DFT results

When ordered Hf₀.₂₅Ti₀.₇₅Se₂ (space group C2/m) (P = 0.5 GPa) is calculated with GFN1-xTB (tight binding) (remark: doubtful: it relaxed to a cell whose proportions differ from the given one's by over 8%), the volume is 20.3 Å³ per atom. We ran r2SCAN+SOC on TiCoPtZn (space group F-43m) (remark: not the ground state) and found that its magnetic moment is 0.26 μB per atom. We ran HISS+SOC on Ba4Ir4Ga2SiGe (space group I4mm) (on the lattice of Ca4Ir4Ga2SiGe) and found that its computed band gap is 0.00 eV. When CsScSSe (space group R3m) is calculated with MS2, the computed smallest direct gap is 2.644 eV. When chalcopyrite MgSiN2 (space group I-42d) (+1.2% biaxial strain in the (001) plane) is calculated with HSE06@PBE, the computed smallest direct gap is 4.963 eV. As measured, MgSiN2 (Pna21) has a smallest direct gap of 6.35 eV (film, optical transmittance). We ran GGA-PBEsol on MnPtPdZn (space group F-43m) (P = 4 GPa) and found that its lattice constant a is 6.042 Å, its density is 12.71 g/cm³, its mean distance to the nearest neighbour is 2.616 Å and its mean distance from the Zn site to its 8 nearest neighbours is 2.616 Å. When C₂H₈Cl₂N₄Te₂Zn (space group P-1) is calculated with mBJ, the computed smallest direct gap is 3.783 eV. We ran GGA-PBEsol on Ru₃Ir₃Co (space group Cm) (↑↑ spin arrangement) and found that its magnetic moment is 0.23 μB per atom. When PtGe3SSe3 (space group Cm) is calculated with PET-OMat-S (machine-learned potential), the shear modulus (Hill average) is 11.91 GPa, the Young's modulus (Hill average) is 27.78 GPa, the Poisson's ratio (Hill average) is 0.166, the longitudinal speed of sound in a polycrystal is 2.281 km/s, the transverse speed of sound in a polycrystal is 1.444 km/s and the elastic Debye temperature is 162.2 K. When NbS₃ (space group Cmcm) is calculated with rVV10, the density of states within about 0.2 eV of the Fermi level is 0.273 states/eV per atom. When Mg₃Y₂LuN₃O₃ (space group C2/m) (in the Mg₃LuSc₂N₃O₃ lattice) is calculated with GGA-PBEsol, the computed band gap is 0.45 eV. When C₃H₅AuClN (space group P2₁/m) is calculated with HSE06+BSE, the binding energy of the lowest direct exciton is 1.756 eV, the energy of the lowest bright exciton is 3.268 eV and the refractive index at 589 nm with excitons is 1.886. When BaIrRh₂In₄ (space group R-3m) is calculated with GGA-PBEsol (remark: without LO-TO splitting), the highest zone-center phonon is 194 cm⁻¹. We ran GGA-PBEsol on MnCo₃ (space group P6₃/mmc) ((0001) biaxial strain, ε = -1%) (remark: doubtful) and found that its spin polarisation near the Fermi level is 42.33 %. When GaBiS₂ (space group R-3m) is calculated with DFT-LDA, the shear modulus (Hill average) is 34.25 GPa, the Young's modulus (Hill average) is 83.16 GPa, the elastic constant C11 is 94.71 GPa, the elastic constant C12 is 20.41 GPa, the elastic constant C13 is 34.39 GPa and the elastic constant C33 is 69.26 GPa. When La2Ni3MnSi4 (space group P-4m2) (on the lattice of La2Ni3MnGe4) is calculated with HSE06 hybrid DFT, the computed band gap is 0.00 eV.